K<sub>6</sub>H<sub>4</sub>ClF [C2/m] was studied in HSE06, where its average electron effective mass equals 0.54 m₀. Within GW (G0W0 from r2SCAN), Sc<sub>3</sub>FeO<sub>6</sub> [Cmc2<sub>1</sub>] (remark: not the ground state) is found to have an onset of the high-absorption region (α ≥ 10/μm) of 4.979 eV, a spectral reflectance at 589 nm of 12.39 %, a refractive index at a wavelength of 589 nm of 2.087, an absorption index k at 589 nm of 0.000, a refractive index at a wavelength of 193 nm of 2.449 and an absorption index k at 193 nm of 0.716. Within PBEsol, TiCoB<sub>2</sub> [P2<sub>1</sub>/c] is found to have a near-Fermi-level density of states (DOS, window half-width ≈ 0.4 eV) of 0.572 states/eV per atom. CuAuInAlTe<sub>4</sub> [I-4] (+1.6% (110) biaxial strain) was studied in HISS, where its mean atomic volume equals 30.5 Å3/atom. Within r2SCAN, Ir<sub>3</sub>Si [I4/mcm] (+1.5% (001) biaxial strain) is found to have a lattice parameter a of 5.333 Å, a cell length c of 7.888 Å, a crystal density of 17.90 g cm⁻³, an average nearest-neighbor distance of 2.473 Å, a shortest bond length from Si to its first coordination sphere of 2.408 Å and a longest Si–neighbour distance in the first coordination sphere of 2.667 Å. As measured, unstrained Ir3Si (SeTl type, I4/mcm) has a density of 18.52 g/cm³. As measured, unstrained Ir3Si (U3Si type, I4/mcm) has a = 5.22, c = 7.95 Å. Ta<sub>2</sub>MoS<sub>2</sub>Se<sub>4</sub> [P3m1] was studied in vdW-DF2, where its near-Fermi-level density of states (DOS, window half-width ≈ 0.2 eV) equals 0.636 states/eV per atom. Within PBEsol, LiAg<sub>2</sub>SbSe<sub>4</sub> [P-42m] is found to have an average electron effective mass of 0.67 m₀. C<sub>6</sub>H<sub>4</sub>BrNO [P2<sub>1</sub>] (at 2 GPa) was studied in HSE06+D3, where its mean atomic volume equals 10.8 Å3/atom. In experiments on C6H4BrNO (P21) at ambient pressure, the volume is 11.84 Å³/atom (100 K, diffraction). In2PSb [P-4m2] (at 3 GPa) was studied in PBEsol, where its near-Fermi-level density of states (DOS, window half-width ≈ 0.2 eV) equals 0.378 states/eV per atom and its average Fermi velocity equals 10.08 10⁵ m/s. Within MACE-MPA-0 (machine-learned potential), CrRh<sub>2</sub> [Cm] (remark: without LO-TO splitting) is found to have a highest optical phonon frequency at Γ of 240 cm-1. Rh<sub>3</sub>Pt<sub>2</sub>Ni [C2/m] was studied in OFR2, where its net spin moment equals 0.33 μB per atom. TaB<sub>3</sub> [R-3m] was studied in HSE06 (remark: doubtful: it includes the strain energy of another functional's geometry), where its formation energy equals -0.54 eV atom⁻¹.